Computed values

Crystal, Symmetry, System, Functional, Remark, Result, measured
Ba4GeBr4, P-43m, -, PBE0, -, calculated minimum direct energy gap 1.184 eV, -
RuWCrN3, P3m1, -, r²SCAN, "doubtful: the cells may be in different spin or electronic states, so their differences needn't come from the stated change", mass density 10.88 g/cm^3; mean NN distance 2.059 angstrom; lattice parameter a 2.806 angstrom; c-axis lattice parameter 8.483 angstrom, -
rutile germanium(IV) oxide, P4_2/mnm, -, LDA, -, bulk modulus 252 GPa, "bulk modulus = 257.6 GPa (rutile, ultrasonics)"
Pb2FeBiO6, P4/mmm, on the lattice of Pb2FeNbO6, PBE, -, calculated VBM–CBM gap 0.00 eV, -
caesium lead triiodide, Pm-3m, on the lattice of CsPbBr3, vdW-DF2, -, bulk modulus 37 GPa, "unstrained CsPbI3 (Pnma): bulk modulus = 14 GPa (powder, synchrotron XRD in a diamond anvil cell)"
Sn2Pb2SSe3, Pm, at 2 GPa, rev-vdW-DF2, -, lattice parameter a 4.267 angstrom; unit-cell parameter b 4.238 angstrom; c-axis lattice parameter 11.54 angstrom; mass density 7.325 g/cm^3; mean NN distance 2.771 angstrom; Pb-site bond length averaged over the 3 nearest neighbours 2.866 angstrom, -
Hg3Zn2S3Se2, Cm, -, r²SCAN, -, harmonic mean of the directional hole effective masses 0.137 mₑ, -
Pb3Si5, Pmm2, -0.5% uniaxial strain along [100], PBEsol, -, atomic volume 26.5 Å3/atom, -
NiCoIn, P3m1, -, LDA, -, ΔH_f 0.05 eV atom⁻¹, -
marcasite-type osmium diphosphide, Pnnm, -, HSE03, -, calculated minimum direct energy gap 1.742 eV, -
BiSbS3, C2, "+3% biaxial strain in the (001) plane, other dimensions held", PBEsol, -, electron effective mass 0.36 mₑ, -
Pt6GaAs, P4/mmm, -, PET-OMAD-S (machine-learned potential), -, ΔH_f -0.24 eV atom⁻¹, -
Zn5S3SeTe, Imm2, "-1.5% biaxial strain in the (001) plane, other dimensions held", PBEsol, -, strain energy 5.290 meV per atom; direction-averaged in-plane stress σ_ip (positive for tension) -2.470 GPa, -
B1 scandium(III) nitride, -, -2% biaxial strain in the (001) plane, PBEsol, -, electronic density of states near the Fermi level (within about 0.2 eV) 0.035 states/eV per atom; strain energy 14.82 meV per atom; direction-averaged in-plane stress σ_ip (positive for tension) -10.90 GPa, -
ZrAsBr, -, "two-dimensional (2D) nanosheet, +2.4% uniaxial strain in its plane, at right angles to a shortest lattice vector, other dimensions held", PET-OMat-S (machine-learned potential), -, strain energy 3.764 meV per atom; 2D uniaxial stress σ (positive in tension) 1.138 N/m, -
ordered Sn0.25Si0.75C, P3m1, -, PBEsol, -, atomic volume 11.7 Å3/atom, -
YGaGe, P-62m, on the lattice of YGaPb, PBEsol, doubtful, electronic density of states near the Fermi level (within about 0.2 eV) 0.561 states/eV per atom, -
NaAg2VF6, P2_1/c, -, r²SCAN, -, maximum site-projected spin moment 1.860 μ_B, -
magnesium germanium nitride, R-3m, -, PET-MAD-S 1.6 (machine-learned potential), -, Hill-averaged shear modulus G_H 155.2 GPa; Young's modulus (Voigt–Reuss–Hill average) 373.0 GPa; elastic stiffness coefficient c11 470.9 GPa; elastic stiffness coefficient c12 143.3 GPa; elastic stiffness coefficient c13 43.13 GPa; elastic stiffness coefficient c33 480.9 GPa, -
BaMg2Bi2, P-3m1, +2.4% uniaxial strain along [0001], LDA, -, atomic volume 32.9 Å3/atom, unstrained BaMg2Bi2 (P-3m1): volume = 33.63 Å³/atom (diffraction)
CuAu-ordered In0.5Ga0.5Sb, P-4m2, -, RPBE, -, atomic volume 34.1 Å3/atom, -
Zn6SSe4Te, P3m1, -, MACE-MPA-0 (machine-learned potential), without LO-TO splitting, highest phonon wavenumber at q = 0 (without LO–TO splitting) 289 cm-1, -
Ba2LaSbO6, C2/m, -, LDA, -, calculated minimum direct energy gap 3.964 eV, -
ordered In0.5Ga0.5N, P3m1, +2% biaxial strain in the (10-10) plane, PET-OMat-S (machine-learned potential), -, strain energy 9.444 meV per atom; direction-averaged in-plane stress σ_ip (positive for tension) 5.297 GPa, -
Fe3Al, Fm-3m, -, SCAN, doubtful, atomic volume 11.9 Å3/atom, -
PdNiSi2, P2_1, +1% biaxial strain in the (010) plane, PBE, -, calculated VBM–CBM gap 0.00 eV, -
ordered In0.25Ga0.75As, Amm2, +4.5% biaxial strain in the (001) plane, r²SCAN, without LO-TO splitting, highest phonon wavenumber at q = 0 (without LO–TO splitting) 239 cm-1, -
CSi2, P-3m1, "+1.5% uniaxial strain along [11-20], other dimensions held", GFN1-xTB (tight binding), doubtful: it relaxed to a cell whose proportions differ from the given one's by over 8%, electronic density of states near the Fermi level (within about 0.2 eV) 0.145 states/eV per atom; strain energy 2.022 meV per atom; uniaxial stress (tension positive) 3.193 GPa, -
silicon(IV) oxide, Ima2, at 8 GPa, non-SCC DFTB (tight binding), -, atomic volume 11.6 Å3/atom, SiO2 (P3221) at ambient pressure: volume = 12.56 Å³/atom (diffraction)
Li2CuInAs2, R3m, at 10 GPa, PET-MAD-S 1.6 (machine-learned potential), -, atomic volume 16.1 Å3/atom, -
LaCoS3, R3m, at 4.5 GPa, BLYP, -, calculated VBM–CBM gap 0.00 eV, -
MnFePt, P3m1, -, SevenNet-0 (machine-learned potential), -, bulk modulus 251 GPa, -